First-principles data

compound, space group, method, remark, mean atomic volume [Å^3/atom], experimental value
ZnErCsSe₃, Cmcm, DFT (LDA), -, 27, "volume = 29.45 Å³/atom (153 K, diffraction)"
InTiNi₂, Fm3̄m, DFT-PBEsol, -, 14, -
La₃Se₄, I4̄3d, vdW-DF2, -, 30, volume = 26.45 Å³/atom (diffraction)
cubic chromium nitride, -, DFT-PBEsol, -, 8, volume = 8.92 Å³/atom (diffraction)
fluorite-type strontium chloride, -, BLYP, -, 30, volume = 28.23 Å³/atom (diffraction)
marcasite-type osmium diphosphide, Pnnm, MS2, -, 15, volume = 14.64 Å³/atom (diffraction)
antimony pentoxide, C2/c, vdW-DF-cx, -, 12, volume = 11.37 Å³/atom (diffraction)
chalcopyrite copper gallium sulfide, -, rVV10, -, 19, volume = 18.72 Å³/atom (diffraction)
corundum (alumina), -, BLYP, -, 9, volume = 8.50 Å³/atom (diffraction)
Ba2YCu4O8, Cmmm, DFT-PBE, -, 14, "volume = 13.42 Å³/atom (11 K, diffraction)"
Cs2TeI6, Fm-3m, vdW-DF-cx, -, 44, -
Bi12GeO20, I23, HSEsol, -, 15, volume = 15.82 Å³/atom (diffraction)
D03 GaFe₃, Fm3̄m, HSE06+D3, -, 12, GaFe3 (Pm-3m): volume = 12.45 Å³/atom (diffraction)
C15 V₂Ta, -, AM05, -, 15, volume = 15.29 Å³/atom (diffraction)
BiTeCl, P63mc, r2SCAN+D3, -, 33, -
C15 Pt₂Pr, -, PBE0, -, 20, volume = 19.09 Å³/atom (diffraction)
SrLiBO₃, P2₁/c, PBE0, -, 12, volume = 11.64 Å³/atom (diffraction)
ferrosilite (ferrous metasilicate), Pbca, r2SCAN+U, -, 11, volume = 10.94 Å³/atom (diffraction)
tetragonal iron telluride, -, DFT-PBEsol, -, 20, FeTe (P63/mmc): volume = 17.67 Å³/atom (diffraction)
livingstonite HgSb₄S₈, -, B3LYP, it relaxed far from the starting structure, 33, volume = 24.64 Å³/atom (diffraction)
lead germanate, P3, optB86b-vdW, -, 17, volume = 16.76 Å³/atom (diffraction)
tungsten tetraboride, P6₃/mmc, vdW-DF3-opt2, -, 8, -
AlLa, Cmcm, PBE0, -, 27, -
C14 Mn₂Ti, -, DFT-PBE, -, 13, volume = 13.38 Å³/atom (diffraction)